MnScSe3 (#62) | PBEsol | near-Fermi-level density of states (DOS, window half-width ≈ 0.4 eV): 0.399 states/eV per atom | spin polarisation of the electronic states near the Fermi level: 21.52 % | maximum local spin moment: 3.549 Bohr magnetons
Ca2VCrF10 (P-1), at 6 GPa | HSE03 | calculated band gap: 3.33 eV
PtCoTi6 (#139), +2% (001) biaxial strain | HSE06 | calculated band gap: 0.00 eV
HfGe2SiO8 (#65) | PBEsol | E_form: -2.38 eV per atom
MnO (#166), -3.6% equibiaxial strain in (0001), other strain components zero | MACE-MPA-0 (machine-learned potential) (remark: doubtful) | E(ε) − E(0): 38.63 meV per atom | average in-plane stress (tensile positive): -15.27 GPa
Zn4PbSSe4 (#160) | PBEsol | atomic volume: 19.5 A^3/atom
AlFeLa2O6 (#12), +3% (001) biaxial strain | r²SCAN | lattice constant a: 9.733 angstrom | unit cell dimension b: 5.611 angstrom | unit-cell edge length c: 5.485 angstrom | ρ: 6.316 g/cc | ⟨d_NN⟩: 2.033 angstrom | distance from lanthanum to the closest atom in its first coordination shell: 2.393 angstrom
Cd2Ag4SiGeS8 (#6), -2% (001) biaxial strain | SevenNet-0 (machine-learned potential) | atomic volume: 23.0 A^3/atom
Lu2C2N4O (#15) | HSE06+BSE (remark: doubtful) | E_b^exc of the direct-exciton ground state: 0.614 eV | index of refraction n at a wavelength of 589 nm accounting for electron-hole attraction: 2.235
Zn3MgO4 (#26), +1.5% [010]/[001] shear strain | r²SCAN | harmonic mean of the directional hole effective masses: 0.877 m0 | E(ε) − E(0): 0.344 meV per atom | τ: 0.625 GPa
SnZr4C2Sb (#187), at p = 3 GPa | MS-B86bl | near-Fermi-level density of states (DOS, window half-width ≈ 0.2 eV): 0.450 states/eV per atom
HfBa2Se4 (#139) | OFR2 (remark: doubtful: it includes the strain energy of another functional's geometry) | E_form: -1.89 eV per atom
SrPtF6 (Fm-3m), +4.5% biaxial strain in the (001) plane, other dimensions held | LDA | calculated E_g (direct): 2.357 eV
InGa3AlSb5 (Cm) | LAK | calculated E_g (direct): 0.449 eV
RhScGe (#189), +1.6% uniaxial deformation along [11-20] | HISS | atomic volume: 16.3 A^3/atom
Ta5Zr2 (#139) | MACE-MPA-0 (machine-learned potential) | elastic constant C44: 42.77 GPa | Poisson's ratio (Voigt–Reuss–Hill average): 0.392 | polycrystalline longitudinal sound velocity: 3.684 km/s | transverse elastic wave velocity in the polycrystal: 1.552 km/s | Debye temperature from elastic constants: 193.9 K
SnZrHf4N8 (#38), -2.4% uniaxial deformation along [010] | HSE06 | calculated E_g (direct): 1.339 eV
Cu2AgMn (#166), at p = 15 GPa | r²SCAN | dilatation ΔV/V: -9.222 %
Au2CoIrSc4 (#166) | MACE-MPA-0 (machine-learned potential) | minimum optical phonon frequency ω_min at the Γ point (imaginary modes negative): 49.56 cm^-1
BiYCs2S4 (#10) | PBEsol | atomic volume: 28.9 A^3/atom
Ti5Mo3C2N2 (C2), +4.5% shear strain between [100] and [010] | optPBE-vdW | near-Fermi-level density of states (DOS, window half-width ≈ 0.4 eV): 0.662 states/eV per atom | E(ε) − E(0): 6.951 meV per atom | τ: 3.985 GPa
Ru4Fe5Si3 (#44) | PBEsol | near-Fermi-level density of states (DOS, window half-width ≈ 0.4 eV): 0.744 states/eV per atom | spin polarisation of the electronic states near the Fermi level: 23.91 % | maximum local spin moment: 2.735 Bohr magnetons
CIn4Cl6O (#160) | rev-vdW-DF2 (remark: doubtful) | harmonic mean of the directional hole effective masses: 1.039 m0
In2Au3PdCa2 (#156), +2% (0001) biaxial strain | LAK | near-Fermi-level density of states (DOS, window half-width ≈ 0.2 eV): 0.445 states/eV per atom
Ni3CaSi2 (#191) | SevenNet-l3i5 (machine-learned potential) | isotropic shear modulus μ (Hill approximation): 66.33 GPa | VRH Young's modulus: 169.5 GPa | elastic constant C11: 187.5 GPa | elastic constant C12: 69.12 GPa | elastic constant C13: 100.1 GPa | elastic constant C33: 255.4 GPa
CrVHf4N4 (#8) | r²SCAN | E_form: -1.42 eV per atom
Ga2Ti (#65) | r²SCAN-L | calculated band gap: 0.00 eV
monoclinic ZrO2 | LAK | calculated E_g (direct): 4.373 eV; vs experiment: smallest direct gap 5.3 eV (monoclinic, electron energy loss spectroscopy)
GaScO3 (#194) | HSE06 | calculated band gap: 3.78 eV
ScTiCu4Ga2 (P4/mmm) | rMS-RPBEl | near-Fermi-level density of states (DOS, window half-width ≈ 0.2 eV): 0.519 states/eV per atom | spin polarisation of the electronic states near the Fermi level: 28.66 % | maximum local spin moment: 0.637 Bohr magnetons
SnSi5 (#164) | WC | near-Fermi-level density of states (DOS, window half-width ≈ 0.4 eV): 0.219 states/eV per atom
PtTi7 (Fm-3m) | PBEsol | E_form: -0.16 eV per atom